DFT results

PET-OMAD-S+D3(BJ) (machine-learned potential) predicts that β-tritin tetranitride (-3% equibiaxial strain in (0001)) has a volume of 15.7 Å³/atom.
In the lab, unstrained PbSnO3 (Fd-3m) shows a volume of 15.39 Å³/atom (diffraction). MACE-MPA-0 (machine-learned potential) gives orthorhombic lead metastannate (Amm2) (under uniaxial strain of -2% in the [001] direction) a volume of 14.2 Å³/atom.
When Cs2S3 (Cmc21) is measured, the volume is 34.21 Å³/atom (diffraction). PET-MAD-S 1.6 (machine-learned potential) predicts that orthorhombic dicesium trisulfide (Cmc2<sub>1</sub>) has a volume of 34.8 Å³/atom.
GFN1-xTB (tight binding) predicts that monoclinic ordered Sn<sub>0.25</sub>Si<sub>0.25</sub>Ge<sub>0.5</sub> (Cm) (-1% equibiaxial strain in (100)) has a volume of 25.1 Å³/atom.
SevenNet-l3i5 (machine-learned potential) gives tetragonal ordered W<sub>0.75</sub>Mo<sub>0.25</sub>O<sub>3</sub> (P4) (under uniaxial strain of -1% in the [001] direction) a volume of 14.3 Å³/atom.
PET-OMat-S (machine-learned potential) gives tetragonal Co<sub>6</sub>MoTa (P4/mmm) (external pressure of 10 GPa) a volume of 11.3 Å³/atom.
r²SCAN gives tetragonal BiKMn (P4/nmm) a volume of 31.4 Å³/atom.
PBE predicts that trigonal AlIn<sub>2</sub>Sb<sub>3</sub> (P3m1) has a volume of 34.3 Å³/atom.
rSCAN predicts that tetragonal AlBN<sub>2</sub> (P-4m2) has a volume of 8.0 Å³/atom.
PBEsol gives orthorhombic MoO<sub>9</sub>S<sub>2</sub> (Cmmm) a volume of 11.3 Å³/atom.
SevenNet-l3i5 (machine-learned potential) gives trigonal MoN<sub>2</sub>Nb (P3m1) a volume of 10.7 Å³/atom.
SevenNet-0 (machine-learned potential) predicts that orthorhombic Ni<sub>4</sub>O<sub>5</sub>Zn (Immm) has a volume of 9.6 Å³/atom.